- orthorhombic MgSiN2 in Pna21: Boltzmann equation in r2SCAN+rVV10 share of the lattice thermal conductivity that is tunnelling between modes at 300 K by the Boltzmann equation in r2SCAN 0.52 %, ratio of the best direction's lattice thermal conductivity to the worst's at 300 K by the Boltzmann equation in r2SCAN 1.15, lattice thermal conductivity in its worst direction at 300 K by the Boltzmann equation in r2SCAN 54.50 W/(m K), mean width of the phonons, as a share of their frequency, at 300 K by the Boltzmann equation in r2SCAN 0.40 %, mean lattice thermal conductivity at 300 K by the Boltzmann equation in r2SCAN 59.58 W/(m K) [expt.: thermal conductivity = 23 W/(m K) (ceramic, 300 K)]
- AgCuCdSiTe<sub>4</sub> in I-4: Boltzmann equation in r2SCAN+rVV10 share of the lattice thermal conductivity that is tunnelling between modes at 300 K by the Boltzmann equation in r2SCAN 4.31 %, ratio of the best direction's lattice thermal conductivity to the worst's at 300 K by the Boltzmann equation in r2SCAN 1.19, lattice thermal conductivity in its worst direction at 300 K by the Boltzmann equation in r2SCAN 1.73 W/(m K), mean width of the phonons, as a share of their frequency, at 300 K by the Boltzmann equation in r2SCAN 3.06 %, mean lattice thermal conductivity at 300 K by the Boltzmann equation in r2SCAN 1.95 W/(m K)
- MgIn<sub>2</sub>GeN<sub>4</sub> in I-42m: Boltzmann equation in r2SCAN+rVV10 share of the lattice thermal conductivity that is tunnelling between modes at 300 K by the Boltzmann equation in r2SCAN 0.15 %, ratio of the best direction's lattice thermal conductivity to the worst's at 300 K by the Boltzmann equation in r2SCAN 1.10, lattice thermal conductivity in its worst direction at 300 K by the Boltzmann equation in r2SCAN 60.10 W/(m K), mean width of the phonons, as a share of their frequency, in r2SCAN with dispersion forces at 300 K 0.4 %, mean lattice thermal conductivity at 300 K by the Boltzmann equation in r2SCAN 63.93 W/(m K)
- ilmenite-type NaBiO<sub>3</sub>: Boltzmann equation in r2SCAN share of the lattice thermal conductivity that is tunnelling between modes at 300 K by the Boltzmann equation in r2SCAN 4.00 %, ratio of the best direction's lattice thermal conductivity to the worst's at 300 K by the Boltzmann equation in r2SCAN 2.70, lattice thermal conductivity in its worst direction at 300 K by the Boltzmann equation in r2SCAN 2.42 W/(m K), mean width of the phonons, as a share of their frequency, at 300 K by the Boltzmann equation in r2SCAN 2.10 %, mean lattice thermal conductivity at 300 K by the Boltzmann equation in r2SCAN 5.16 W/(m K), mean lattice thermal conductivity in r2SCAN at 300 K in grains of 20 nm 2.13 W/(m K)
- α-LiGaO<sub>2</sub>: Boltzmann equation in r2SCAN share of the lattice thermal conductivity that is tunnelling between modes at 300 K by the Boltzmann equation in r2SCAN 3.62 %, ratio of the best direction's lattice thermal conductivity to the worst's at 300 K by the Boltzmann equation in r2SCAN 2.14, lattice thermal conductivity in its worst direction at 300 K by the Boltzmann equation in r2SCAN 6.17 W/(m K), mean width of the phonons, as a share of their frequency, at 300 K by the Boltzmann equation in r2SCAN 3.47 %, mean lattice thermal conductivity at 300 K by the Boltzmann equation in r2SCAN 10.86 W/(m K), mean lattice thermal conductivity in r2SCAN at 300 K in grains of 20 nm 5.69 W/(m K) [expt.: LiGaO2 (Pna21): thermal conductivity = 17 W/(m K) (single crystal, 295 K, 3-omega)]
- Ca<sub>5</sub>Ge<sub>3</sub>O<sub>11</sub> in P-1: Boltzmann equation in r2SCAN share of the lattice thermal conductivity that is tunnelling between modes at 300 K by the Boltzmann equation in r2SCAN 33.27 %, ratio of the lattice thermal conductivity in r2SCAN at 300 K in the best direction to that in the worst 1.51, lattice thermal conductivity in r2SCAN at 300 K in the worst direction 1.55 W/(m K), mean width of the phonons, as a share of their frequency, in r2SCAN at 300 K 3.1 %, mean lattice thermal conductivity at 300 K by the Boltzmann equation in r2SCAN 2.03 W/(m K)
- Sc<sub>4</sub>Te<sub>5</sub>S in C2/m: Boltzmann equation in r2SCAN+rVV10 share of the lattice thermal conductivity that is tunnelling between modes at 300 K by the Boltzmann equation in r2SCAN 4.71 %, mean width of the phonons, as a share of their frequency, in r2SCAN with dispersion forces at 300 K 2.3 %
- Nd<sub>3</sub>GaO<sub>6</sub> in Cmc2<sub>1</sub>: Boltzmann equation in r2SCAN share of the lattice thermal conductivity that is tunnelling between modes at 300 K by the Boltzmann equation in r2SCAN 7.52 %, ratio of the best direction's lattice thermal conductivity to the worst's at 300 K by the Boltzmann equation in r2SCAN 1.52, lattice thermal conductivity in r2SCAN at 300 K in the worst direction 3.82 W/(m K), mean width of the phonons, as a share of their frequency, at 300 K by the Boltzmann equation in r2SCAN 2.11 %, mean lattice thermal conductivity at 300 K by the Boltzmann equation in r2SCAN 4.68 W/(m K)